Calculated properties

With DFT (r2SCAN), we obtain for C15 ScAl2 in Fd-3m a cell volume per atom of 17.9 Å3/atom.
Calculations on thenardite-type silver sulphate with BLYP yield a cell length a of 5.133 Å, a lattice constant b of 12.219 Å and a cell parameter along the c axis of 14.706 Å. In experiments on it, a = 5.796, b = 10.224, c = 12.667 Å (diffraction, on the paper's own axes).
Calculations on Fe2MnGa in Fm-3m with DFT (PBE) yield a cell length a of 5.695 Å.
Calculations on LaV2Al20 in Fd-3m with r2SCAN+rVV10 yield an enthalpy of formation of -0.22 eV per atom.
With HSE06+D3, we obtain for Rb5Li6B11O22 in C2 an enthalpy of formation of -2.48 eV per atom.
Calculations on tetragonal CsPb2Br5 (on the r2SCAN+rVV10 structure) with B3LYP yield a theoretical band gap Eg of 4.25 eV. Experimentally, it has an optical gap of 3.4 eV (tetragonal layered, single crystal, UV-vis absorption).
With BEEF-vdW, we obtain for szomolnokite (FeSO4·H2O) a stiffness matrix element C33 of 62.2 GPa, a stiffness matrix element C44 of 22.1 GPa and a stiffness matrix element C66 of 29.6 GPa.
With DFT (r2SCAN), we obtain for monoclinic B2S3 in P21/c a cell length a of 4.156 Å, a lattice constant b of 10.817 Å, a cell parameter along the c axis of 19.043 Å and a β of 96.37 °.
Calculations on antiferroelectric orthorhombic lead hafnate with revPBE yield a cell length a of 5.980 Å, a lattice constant b of 11.885 Å and a cell parameter along the c axis of 8.317 Å. In the lab, it shows a = 5.84, b = 11.706, c = 8.175 Å (diffraction, on the paper's own axes).
Calculations on tetragonal Mn2Sb in P4/nmm with BEEF-vdW yield a cell length a of 4.022 Å and a cell parameter along the c axis of 6.608 Å. Experimentally, it has a = 4.08, c = 6.55 Å (C38).
Calculations on gallium antimonide with DFT (LDA) (remark: without LO-TO splitting) yield a highest optical phonon frequency at Γ of 225 cm⁻¹. In the lab, GaSb (F-43m) shows a highest zone-centre phonon of 225.6 cm⁻¹ (zinc blende, Raman scattering).
With optB88-vdW, we obtain for Pd in Fm-3m a Pd spin magnetic moment ms of 0.19 Bohr magnetons.
Calculations on bismuth telluride chloride in P63mc with HSE06, corrected for spin-orbit coupling yield a theoretical band gap Eg of 1.03 eV. Experimentally, BiTeCl (P63mc) has a band gap of 0.77 eV (an absorption edge that doping may raise slightly, at 5 K, by infrared transmission, on thin flakes).
With PBE+D3, we obtain for germanium a shear modulus (isotropic average) of 47.8 GPa, a polycrystalline elastic modulus E of 115 GPa, an orientation-averaged Poisson's ratio of 0.199, a stiffness matrix element C11 of 110 GPa, a stiffness matrix element C12 of 40.4 GPa and a stiffness matrix element C13 of 40.4 GPa. As measured, Ge (Fd-3m) has a shear modulus of 55.7 GPa (isotropic average), a Young's modulus of 138 GPa, a Poisson's ratio of 0.207 (isotropic average of measured elastic constants), a C11 of 129 GPa (cubic, single crystal, 298 K) and a C12 of 48.3 GPa (diamond, 300 K).
Calculations on CDP in P21/m with DFT (r2SCAN) yield an enthalpy of formation of -1.96 eV per atom. In experiments on CsH2PO4 (P21/m), the formation enthalpy is -374 kcal/mol (298 K).
With BLYP, we obtain for hexagonal chromium monohydride a B0 of 225 GPa. When CrH (P63/mmc) is measured, the bulk modulus is 248 GPa (298 K, DAC XRD compression).
Calculations on Ga2Sn2S5 in Pna21 with r2SCAN0 yield a theoretical smallest valence-to-conduction band separation at the same k-point of 3.29 eV.
With BEEF-vdW, we obtain for C15 ZrMo2 in Fd-3m a stiffness matrix element C33 of 255 GPa, a stiffness matrix element C44 of 64.6 GPa and a stiffness matrix element C66 of 64.6 GPa.
Calculations on Tl3PS4 in Pnma with DFT (LDA) yield an enthalpy of formation of -0.40 eV per atom.
With vdW-DF-cx, we obtain for Sc2Co in I4/mcm a net magnetization of 0.00 Bohr magnetons per atom.
With vdW-DF2, we obtain for Y5Sn3 in P63/mcm a net magnetization of 0.00 Bohr magnetons per atom.
Calculations on dinickel boride in I4/mcm with vdW-DF2 yield a cell length a of 5.057 Å and a cell parameter along the c axis of 4.404 Å. When it is measured, a = 4.989, c = 4.246 Å (CuAl2 type, X-ray powder diffraction).
Calculations on A15 Nb3Ir with HSE06+D3 yield a cell length a of 5.061 Å. When it is measured, a = 5.134 Å (diffraction).
With DFT (PBEsol), we obtain for beta-iron monoboride in Pnma a cell volume per atom of 7.7 Å3/atom. Measurements on FeB (Pnma) find a volume of 8.23 Å³/atom (300 K, diffraction).